First-principles data

- SrCaAg [C2/m], (110) surface, 12.1 Å film: HSE06 WF 2.51 eV
- ordered Mg0.5Cd0.5S [Cm]: r²SCAN mean separation ⟨d⟩ between sulfur and its 4 closest neighbors 2.497 Å
- rubidium iron sulfide RbFeS2 [C2/c]: LDA density of states within about 0.2 eV of the Fermi energy 0.862 states/eV per atom, DOS spin polarization near EF -36.08 %, maximum local spin moment 0.614 μ_B; vs observed: ordered moment = 1.83 μB (for Fe)
- intermetallic CaAu8Al4 [C2/m], neutral Al self-interstitial, 26-atom cell: HSEsol density of states within about 0.4 eV of the Fermi energy 0.256 states/eV per atom
- magnesium vanadium zirconium oxide MgV2ZrO6 [R3]: BLYP maximum local spin moment 1.814 μ_B
- zirconium titanium niobium nitride ZrTi2Nb2N5 [I4mm], (110) facet, 8.7 Å film: PET-OMAD-S (machine-learned potential) surface energy 1.11 J m⁻²
- titanium vanadium oxide Ti4VO8 [C2/m]: r²SCAN unit-cell edge length a 10.02 Å, length of lattice vector b 5.886 Å, length of lattice vector c 5.729 Å
- iron niobium germanide FeNbGe2 [P4/nmm], (100) facet, 7.2 Å film: PBEsol+DMFT largest paramagnetic-state d-shell local moment at long times 1.655 μ_B, maximum instantaneous local moment of a d shell 2.241 μ_B, effective mass enhancement 3.041
- HfZrSiGeO8 [I-4m2]: SevenNet-0 (machine-learned potential) elastic stiffness coefficient c44 75.28 GPa, highest Gamma-point phonon wavenumber of the calculated cell 922.7 1/cm, E_mix (ref. Hf2SiGeO8 and Zr2SiGeO8, both I-4m2) 1.813 meV atom⁻¹, νH 0.313, longitudinal sound speed in the polycrystalline material 7.235 km/s, polycrystalline shear wave velocity 3.776 km/s
- Cs3CdCl5 [I4/mcm], neutral Cd vacancy, 36-atom cell: r2SCANh theoretical largest spacing between adjacent energy levels near the Fermi level 2.538 eV, theoretical gap between the highest occupied and lowest unoccupied levels 2.059 eV
- FePtMn6 [P-6m2]: PET-OMat-S (machine-learned potential) elastic stiffness coefficient c44 105.2 GPa, highest Gamma-point phonon wavenumber of the calculated cell 277.4 1/cm, νH 0.064, longitudinal sound speed in the polycrystalline material 4.732 km/s, polycrystalline shear wave velocity 3.229 km/s, ΘD (elastic) 464.6 K
- intermetallic TiIrPt2 [P4/mmm], Au on the Pt site, 1 in 16: WC density of states within about 0.4 eV of the Fermi energy 0.508 states/eV per atom
- intermetallic Ti3W3Al2 [R32], (10-10) facet, 8.2 Å film: SevenNet-l3i5 (machine-learned potential) surface energy 2.65 J m⁻²
- intermetallic Sc6Ir5Pt [Cmmm], (010) facet, 13.3 Å film: mBEEF WF 4.09 eV
- indium gold antimonide InAu2Sb [Pmmn], (100) facet, 6.5 Å film: r²SCAN density of states within about 0.2 eV of the Fermi energy 0.302 states/eV per atom
- HfZr2SeSTe4 [Cm]: r2SCAN+D3(BJ) mean separation ⟨d⟩ between selenium and its 3 closest neighbors 2.678 Å, mean separation ⟨d⟩ between sulfur and its 3 closest neighbors 2.559 Å
- Cd6SSe2Te3 [Pmm2], neutral Te antisite on the Se site, 24-atom cell, from the pure elements: MACE-MPA-0 (machine-learned potential) defect formation enthalpy ΔHf 0.26 eV
- La2FeAlO6 [I4/m], neutral La vacancy, 40-atom cell: PBEsol (remark: not the ground state; doubtful: the moment doesn't fit the electron count, so bands are partly filled on this k-mesh) total magnetic moment per cell 16.14 μ_B, maximum local spin moment 3.119 μ_B
- gadolinium orthovanadate [I4_1/amd], Zr on the vanadium site, 16.7% Zr: PBEsol theoretical largest spacing between adjacent energy levels near the Fermi level 2.895 eV, theoretical gap between the highest occupied and lowest unoccupied levels 0.000 eV
- intermetallic CaMgGa3 [I-4m2], (100) facet, 6.3 Å film: PBEsol (remark: doubtful: the cells may differ in a second way, such as a distortion that only some of them made, so their differences needn't come from the stated change) density of states within about 0.2 eV of the Fermi energy 0.671 states/eV per atom
- copper phosphide Cu2P [Fm-3m], (111) facet, 15.6 Å film: r²SCAN surface energy 0.77 J m⁻²
- yttrium scandium indium nitride YSc4In3N8 [C2/m]: r²SCAN unit-cell edge length a 21.38 Å, length of lattice vector b 3.263 Å, length of lattice vector c 5.651 Å
- intermetallic SrMgLaIn [P4mm], (110) facet, 11.1 Å film: HSE06 density of states within about 0.2 eV of the Fermi energy 0.757 states/eV per atom
- zirconium palladium telluride Zr2Pd3Te10 [P-1], neutral Te monovacancy (site 5 of 5), 30-atom cell, from the pure elements: MACE-MPA-0 (machine-learned potential) (remark: doubtful: it includes the strain energy of another functional's geometry) defect formation enthalpy ΔHf 1.05 eV
- stannite-type copper cadmium tin selenide, Na on the Sn site, 1 in 4: HSE06 theoretical largest spacing between adjacent energy levels near the Fermi level 0.525 eV, theoretical gap between the highest occupied and lowest unoccupied levels 0.000 eV; vs observed: undoped Cu2CdSnSe4 (tetragonal, I-42m): band gap = 0.96 eV
- BaSe2S [P-421m], (100) surface, 3.5 Å film: mTASK ionization potential 4.29 eV
- AlBrI2 [Cm], neutral I antisite on the Br site, 36-atom cell: LDA theoretical largest spacing between adjacent energy levels near the Fermi level 2.239 eV, theoretical gap between the highest occupied and lowest unoccupied levels 2.239 eV
- In5Te2Se2S [R3m], (11-20) facet, 6.2 Å film: r²SCAN surface energy 0.27 J m⁻²
- intermetallic Sr2MgZnBi4 [I-4m2]: PBEsol (remark: without LO-TO splitting) ω_max(Γ) 250 1/cm
- intermetallic Nb3Ag2 [I4/mmm], (110) facet, 7.1 Å film: r2SCAN+D3(BJ) density of states within about 0.2 eV of the Fermi energy 0.755 states/eV per atom
- intermetallic PtIn5 [I4/mcm], neutral In monovacancy (10-fold site), 24-atom cell: PBEsol (remark: doubtful) density of states within about 0.4 eV of the Fermi energy 0.385 states/eV per atom
- hafnium vanadium sulfide Hf3VS8 [P2/m], Nb on the Hf site (site 1 of 3), 1 in 6: r2SCAN+D3(BJ)-ATM (remark: doubtful: it includes the strain energy of another functional's geometry) ΔE_sub 2.00 eV